Computed values

r2SCAN run on TiW2 (Fmmm) finished: enthalpy of formation = -0.01 eV per atom
r²SCAN+rVV10 run on wurtzite AlSb (#186) finished: enthalpy of formation = -0.23 eV per atom; vs experiment: AlSb (zincblende, F-43m): formation enthalpy -50.4 kJ/mol, or -0.261 eV/atom (298.15 K)
r2SCAN run on hexagonal HfCe3Sb5 (#193) finished: enthalpy of formation = -1.12 eV per atom
r²SCAN+rVV10 run on rhombohedral GaSiTe (#166) finished: enthalpy of formation = -0.25 eV per atom
r2SCAN run on tetragonal TaTmSi (#129) finished: enthalpy of formation = -0.69 eV per atom
r2SCAN run on rhombohedral NpDy6O12 (#148) finished: enthalpy of formation = -3.82 eV per atom
r²SCAN+D4 run on 1T-TiSe2 (#164) finished: enthalpy of formation = -1.31 eV per atom
r²SCAN+U run on rhombohedral FeLaO3 finished: enthalpy of formation = -2.84 eV per atom; vs experiment: FeLaO3 (Pnma): formation enthalpy -2.848 eV/atom (298 K)
r²SCAN+rVV10 run on tetragonal HfAg4Te4 (#121) finished: enthalpy of formation = -0.32 eV per atom
HSE06 run on rhombohedral Al2BaSb2O7 (#155) finished: enthalpy of formation = -2.41 eV per atom
r2SCAN run on La6TbTe8 (Fm-3m) finished: enthalpy of formation = -1.83 eV per atom
r2SCAN run on monoclinic CuBSeS (#9) finished: enthalpy of formation = -0.31 eV per atom
HSE06 run on trigonal LaSrLiF6 (#143) finished: enthalpy of formation = -3.93 eV per atom
rev-vdW-DF2 run on orthorhombic CuAsTe (#62) finished: enthalpy of formation = -0.01 eV per atom
r2SCAN run on hexagonal LiBH4 finished: enthalpy of formation = -0.34 eV per atom; vs experiment: LiBH4 (Pnma): formation enthalpy -45 kcal/mol (298 K)
r2SCAN run on rhombohedral ThSrN2 (#166) finished: enthalpy of formation = -1.53 eV per atom